BaZn3Si (space group R3m) by PBEsol+SOC -> mean density of states in a window of roughly ±0.2 eV centred on E_F 0.471 states/eV per atom
BaZnO2 (space group P3121), uniaxial strain ∥ [1-100]: -3% by rigid-ion Morse (force field) -> strain energy E_s 3.543 meV per atom, longitudinal stress in uniaxial tension (+) or compression (−) -2.199 GPa
TaHfW3 (space group I4mm) by DFT-HSE06 -> mean density of states in a window of roughly ±0.2 eV centred on E_F 0.774 states/eV per atom
LiHfPtGa (space group F-43m) by PET-OMAD-S (machine-learned potential) -> longitudinal sound speed in the polycrystalline material 4.201 km s⁻¹, isotropic aggregate V_S 2.158 km s⁻¹, θ_D^el 290.1 K
Al3P2As (space group I-4m2), external pressure of 1 GPa by WC -> theoretical direct gap E_g,dir 1.769 eV
ZrHfN2 (space group Pmma) by r2SCAN+D3(BJ) -> mean density of states in a window of roughly ±0.2 eV centred on E_F 0.260 states/eV per atom
AgCuZnGeTe4 (space group I-4), biaxially strained by +1.5% in the (001) plane, cell otherwise fixed by DFT-r2SCAN -> average distance from each atom to its closest neighbor 2.632 Å, shortest Te nearest-neighbour distance 2.579 Å, longest center-to-vertex distance in the Te coordination polyhedron 2.770 Å
KAlSiO4 (space group I-4), +1.2% biaxial strain in the (110) plane by DFT-HSE06 -> theoretical direct gap E_g,dir 6.364 eV
CsHO (space group Cmc21), biaxially strained by +3% in the (001) plane, cell otherwise fixed by MACE-MPA-0 (machine-learned potential) (remark: doubtful) -> strain energy E_s 1.918 meV per atom, half-trace of the in-plane stress tensor (compression negative) 0.299 GPa
CaZrSb2 (space group R3m) by LAK -> mean density of states in a window of roughly ±0.2 eV centred on E_F 0.259 states/eV per atom, Fermi-surface average of v_F 5.523 10⁵ m/s
Li2Be2PSb (space group P4mm) by DFT-PBEsol -> lowest ω_opt(Γ) (< 0 if imaginary) 100.8 cm^-1
CuGaSe2 (space group P3m1) by rev-vdW-DF2 -> mean atomic volume 23.1 Å3/atom; vs experimental value: CuGaSe2 (I-42d): volume = 21.76 Å³/atom (293 K, diffraction)
CsVOBr4 (space group C2) by DFT-r2SCAN -> mean atomic volume 32.2 Å3/atom
SiC (space group Imm2) by DFT-PBEsol -> lowest ω_opt(Γ) (< 0 if imaginary) 243.6 cm^-1, isotropic average of the lattice thermal conductivity tensor at 300 K 203.3 W/mK, mean κ_lat of the monoisotopic crystal at T = 300 K 220.2 W/mK; vs experimental value: SiC (6H, P63mc): thermal conductivity = 4.9 W/(cm K), or 490 W/(m K) (293 K, doping 1e17 cm-3)
SrInSnH (space group P3m1) by MACE-MPA-0 (machine-learned potential) -> compression modulus 37 GPa
Nb2Pd2LiAg (space group Amm2) by DFT (LDA) -> mean density of states in a window of roughly ±0.2 eV centred on E_F 0.730 states/eV per atom
AgHgPS4 (space group Pc) by DFT-r2SCAN -> formation enthalpy -0.29 eV atom⁻¹
HfZr3Ti2N6 (space group P-3m1) by DFT (LDA) -> mean density of states in a window of roughly ±0.4 eV centred on E_F 0.369 states/eV per atom
TaRu5 (space group Cmmm), in the unit cell of TaNi5 by DFT-PBEsol -> mean density of states in a window of roughly ±0.2 eV centred on E_F 0.759 states/eV per atom
CaSe3 (space group Pc), in the unit cell of BaSe3 by PET-OMAD-S (machine-learned potential) (remark: without LO-TO splitting) -> maximum zone-center phonon frequency (no LO-TO splitting) 239 cm^-1
BaMn2PAs (space group I4mm) by DFT-PBEsol -> lowest ω_opt(Γ) (< 0 if imaginary) 100.6 cm^-1
In5Ge (space group Cmmm) by DFT-PBEsol -> mean density of states in a window of roughly ±0.2 eV centred on E_F 0.471 states/eV per atom, Drude plasma energy ħω_p averaged over directions 8.662 eV, direction-averaged ρλ 8.304 10⁻¹⁶ Ω m²
Zr3Se5Te (space group P3m1) by r2SCAN+D3(BJ) -> mean density of states in a window of roughly ±0.2 eV centred on E_F 0.148 states/eV per atom
cubic Mg2Si, +2% biaxial strain parallel to (110) by DFT-r2SCAN -> mean atomic volume 21.8 Å3/atom; vs experimental value: unstrained Mg2Si (Fm-3m): volume = 21.34 Å³/atom (diffraction)